omega-phase titanium, 12 GPa; PBEsol; atomic volume: 15 A^3/atom; vs expt.: Ti (P63/mmc) at ambient pressure: volume = 17.66 Å³/atom (diffraction)
SnSiO3 (R-3); PBEsol; harmonic mean of the directional hole effective masses: 0.447 m_e; shear modulus (VRH average): 39.58 GPa; E_VRH: 93.64 GPa; elastic stiffness coefficient c11: 247.7 GPa; elastic stiffness coefficient c12: 69.83 GPa
TiAlN2 (P-4m2); PBEsol; atomic volume: 11 A^3/atom
Sr3MgO4 (Pm-3m); PET-OMAD-S+D3(BJ) (machine-learned potential); atomic volume: 15 A^3/atom
TaVC (P3m1); PBEsol; bulk elastic modulus: 250 GPa
Zr2Ni (I4/mcm); MACE-MPA-0 (machine-learned potential); atomic volume: 19 A^3/atom; vs expt.: volume = 18.47 Å³/atom (diffraction)
rock-salt zinc monosulfide (Fm-3m); PW91; atomic volume: 17 A^3/atom; vs expt.: ZnS (P63mc): volume = 19.81 Å³/atom (diffraction)
AgZnPS4 (I-4); PBEsol; Debye characteristic temperature from elastic data: 262.6 K
La2S3 (P-3m1); PW91; computed bandgap: 2.2 eV; vs expt.: La2S3 (phase not stated): band gap = 2.91 eV
In3BSb4 (P-43m); PBEsol; average DOS within approximately ±0.2 eV of the Fermi level: 0.088 states/eV per atom; shear modulus (VRH average): 23.85 GPa; E_VRH: 62.00 GPa; elastic stiffness coefficient c11: 73.34 GPa; elastic stiffness coefficient c12: 40.69 GPa; elastic stiffness coefficient c44: 30.76 GPa
antifluorite disodium selenide (Fm-3m), biaxially strained by +1% in the (111) plane; PBEsol; minimum optical phonon frequency ω_min at the Γ point (imaginary modes negative): 152.1 cm^-1; Tr(κL)/3 at 300 K: 3.801 W/m·K; κL perpendicular to c at 300 K: 3.724 W/m·K; κL,c(300 K): 3.955 W/m·K; isotropic average of the lattice thermal conductivity tensor at 300 K in the absence of isotopic disorder: 3.839 W/m·K
Ga3NP2 (Imm2); SCAN; computed bandgap: 0.6 eV
ZrGa3 (I4/mmm), at the lattice parameters of TiGa3; PBEsol; bulk resistivity at room temperature: 10 μΩ·cm
zinc-blende HgSe (F-43m); PBEsol; bulk elastic modulus: 52 GPa; vs expt.: bulk modulus = 51.66 GPa (ultrasonic elastic constants)
TiVC2 (P4/mmm); MACE-MPA-0 (machine-learned potential); atomic volume: 9 A^3/atom
CdZnSSe (P3m1); PET-OMAD-S (machine-learned potential); shear modulus (VRH average): 20.68 GPa; E_VRH: 55.72 GPa; elastic stiffness coefficient c11: 88.16 GPa; elastic stiffness coefficient c12: 48.03 GPa; elastic stiffness coefficient c13: 41.90 GPa; elastic stiffness coefficient c33: 107.5 GPa
W3Ti2 (I4/mmm); AM05; average DOS within approximately ±0.2 eV of the Fermi level: 1.157 states/eV per atom
In3AlP4 (P-4m2); HSE06@PBE; computed bandgap: 1.9 eV; vs expt.: In3AlP4 (alloy, P63mc): band gap = 2.05 eV (nanostructure, 300 K, cathodoluminescence)
wurtzite AlN (P63mc), +1.5% uniaxial strain along [1-100]; PBEsol; minimum optical phonon frequency ω_min at the Γ point (imaginary modes negative): 235.2 cm^-1; Tr(κL)/3 at 300 K: 292.8 W/m·K; κL perpendicular to c at 300 K: 304.1 W/m·K; κL,c(300 K): 270.1 W/m·K; isotropic average of the lattice thermal conductivity tensor at 300 K in the absence of isotopic disorder: 293.1 W/m·K; vs expt.: unstrained AlN (2H, P63mc): thermal conductivity = 2.85 W/(cm K); unstrained AlN (P63mc): thermal conductivity = 260 W/(m K) (substrate ceramic); unstrained AlN (hexagonal, P63mc): thermal conductivity = 285 W/(m K)
InGa2N3 (P3m1); PBEsol (remark: without LO-TO splitting); top zone-centre optical mode: 693 cm^-1
MgZnO2 (P3m1); LDA; atomic volume: 11 A^3/atom
hcp hafnium metal (P6_3/mmc); PBEsol; basal-plane resistivity scaling figure of merit (ρ0λ): 15.18 10⁻¹⁶ Ω m²; ρ0λ along c: 11.27 10⁻¹⁶ Ω m²
TiMoN2 (P-6m2); PBE; atomic volume: 10 A^3/atom
Sr2TeSe (P4/mmm); PET-OMAD-S (machine-learned potential); shear sound speed (polycrystalline): 2.187 km/s; Debye characteristic temperature from elastic data: 224.8 K
wurtzite silver monobromide (P6_3mc); HSE06@PBE; computed bandgap: 2.3 eV; vs expt.: AgBr (Fm-3m): band gap = 2.68 eV (0 K, indirect)
hexagonal LiO (P63/mmc), -3% biaxial strain in the (11-20) plane; PBEsol (remark: without LO-TO splitting); top zone-centre optical mode: 848 cm^-1; vs expt.: unstrained LiO (P63/mmc): highest zone-centre phonon = 790 cm⁻¹ (powder, Raman)
NiCu2Al (P2/m); LDA; average DOS within approximately ±0.2 eV of the Fermi level: 0.442 states/eV per atom; average electron speed at the Fermi level: 5.507 10⁵ m/s
InAlPAs (P3m1); PBEsol; atomic volume: 24 A^3/atom
Cs2AgSbCl6 double perovskite (Fm-3m), +1.2% biaxial strain in the (111) plane; WC; me*: 0.36 m_e
Pb2MoWO8 (I-4); PBEsol; Δn (ne − no): -0.089
Heusler HfPd2Al, 16 GPa; PET-OMAD-S (machine-learned potential); shear modulus (VRH average): 37.75 GPa; E_VRH: 107.4 GPa; elastic stiffness coefficient c11: 261.8 GPa; elastic stiffness coefficient c12: 214.7 GPa; elastic stiffness coefficient c44: 51.85 GPa; ν_VRH: 0.422
VCr3 (Fm-3m); SevenNet-l3i5 (machine-learned potential); enthalpy of mixing ΔH_mix with respect to pure Im-3m vanadium and Im-3m chromium: -136.5 meV/atom